Hg3S2Se (P3m1, trigonal), at 3 GPa by DFT-PBEsol -> lattice constant a 4.152 Å, lattice constant c 10.20 Å, density 8.121 g/cm³, mean distance to the nearest neighbour 2.525 Å, mean distance from the Hg site to its 4 nearest neighbours 2.546 Å
1T-PtSe2 (P-3m1, trigonal) by rev-vdW-DF2 -> lattice constant a 3.785 Å, lattice constant c 4.971 Å, density 9.505 g/cm³, mean distance to the nearest neighbour 2.539 Å [measured: a = 3.724, c = 5.062 Å (trigonal, C6), density = 9.53 g/cm³]
AuSbSn8 (C222, orthorhombic), +4.5% biaxial strain in the (100) plane by DFT-PBE -> lattice constant a 6.341 Å, lattice constant b 13.14 Å, lattice constant c 7.084 Å, density 7.136 g/cm³, mean distance to the nearest neighbour 2.996 Å, shortest distance from Sn to its first shell of neighbours 2.937 Å
Ca2HN (P-3m1, trigonal), -1% uniaxial strain along [0001] by DFT-PBEsol -> lattice constant a 3.466 Å, lattice constant c 6.016 Å, density 2.526 g/cm³, mean distance to the nearest neighbour 2.440 Å, shortest distance from Ca to its first shell of neighbours 2.369 Å, longest distance from Ca to its first shell of neighbours 2.651 Å
Bi2Pt3Se2 (I2_13, cubic) by DFT-PBE -> lattice constant a 8.677 Å, density 11.81 g/cm³, mean distance to the nearest neighbour 2.571 Å, shortest distance from Pt to its first shell of neighbours 2.464 Å, longest distance from Pt to its first shell of neighbours 2.464 Å [measured: a = 8.493 Å (powder X-ray diffraction)]
AgLi2F3 (Immm), at 4.5 GPa by DFT-PBEsol -> lattice constant a 2.843 Å, lattice constant b 4.583 Å, lattice constant c 9.349 Å, density 4.872 g/cm³, mean distance to the nearest neighbour 1.967 Å, mean distance from the Ag site to its 8 nearest neighbours 2.486 Å
Sc2YAl3O9 (Cmmm) by DFT-PBE -> lattice constant a 5.193 Å, lattice constant b 15.64 Å, lattice constant c 3.671 Å, density 4.496 g/cm³, mean distance to the nearest neighbour 1.932 Å
Hg2Te3Zn (C2, monoclinic), -2% biaxial strain in the (100) plane by DFT-PBEsol -> lattice constant a 7.563 Å, lattice constant b 4.480 Å, lattice constant c 9.839 Å, density 8.465 g/cm³, mean distance to the nearest neighbour 2.678 Å, shortest distance from Te to its first shell of neighbours 2.631 Å